Simulation summary

## Pt₅SnSb (space group P4/mmm)
r²SCAN results
average volume per atom: 17.6 Å3/atom

## Sr₂Zn₃Al₅ (space group P4̄m2), +1.5% (110) biaxial strain
r2SCAN-L results
average volume per atom: 21.2 Å3/atom

## Fe₃CoPt₄ (space group C2/m)
EAM (force field) results
average volume per atom: 12.8 Å3/atom

## ordered Hf₀.₅Zr₀.₅Fe₂ (space group F4̄3m)
LDA results
remark: doubtful
average volume per atom: 12.9 Å3/atom

## C₇H₁₂Cl₆N₆O₆ (space group C2), under an applied pressure of 2 GPa
r2SCAN+D3(BJ) results
average volume per atom: 10.7 Å3/atom
measured: C7H12Cl6N6O6 (C2) at ambient pressure: volume = 12.30 Å³/atom (295 K, diffraction)

## C₁₈H₁₂F₄ (space group P1̄), uniaxially strained by +2% along [010]
r2SCAN+D3(BJ) results
average volume per atom: 9.9 Å3/atom
measured: unstrained C18H12F4 (P-1): volume = 10.41 Å³/atom (183 K, diffraction)

## TiTa₂NiSi₄ (space group Pmm2), under an applied pressure of 3 GPa
HSE06 results
average volume per atom: 14.2 Å3/atom

## CuHg₂GaS₄ (space group Aem2)
r²SCAN results
average volume per atom: 22.0 Å3/atom

## perovskite-type Mn₄C, uniaxially strained by +1.2% along [001]
SevenNet-l3i5 (machine-learned potential) results
average volume per atom: 10.8 Å3/atom

## MoAu₅ (space group P2/m), +1.6% (001) biaxial strain
EAM (force field) results
average volume per atom: 17.2 Å3/atom

## Kr (space group P6₃/mmc), under an applied pressure of 0.5 GPa
r2SCAN+D3(BJ) results
average volume per atom: 41.6 Å3/atom

## MnCrB₄ (space group P6/mmm)
MS-PBEl results
remark: doubtful
average volume per atom: 7.7 Å3/atom

## Ba₂SrAl₂SnSe₉ (space group P3̄m1)
r²SCAN results
average volume per atom: 26.7 Å3/atom

## CrRhPd6 (space group P4/mmm)
r²SCAN results
remark: not the ground state; doubtful
average volume per atom: 14.8 Å3/atom

## MoPt₂Se₅Te (space group P3m1)
r2SCAN+rVV10 results
average volume per atom: 22.4 Å3/atom

## ordered Si₀.₅Ge₀.₅ (space group P4̄m2)
r2SCAN-L results
average volume per atom: 21.4 Å3/atom